Calculated properties

compound & space group & theory & compressional wave velocity v$_p$ [km s⁻¹] & transverse elastic wave velocity [km s⁻¹] & Debye temperature [K] & experimental value \\
\hline
chalcopyrite CuInSe2 & I-42d & optB86b-vdW & 3.89 & 1.90 & 215 & longitudinal speed of sound 4.143 km/s (polycrystal, 295 K, ultrasonic pulse-echo), transverse speed of sound 2.1 km/s (diamond-like, literature experiment), Debye temperature 222 K (calorimetric, low-temperature heat capacity) \\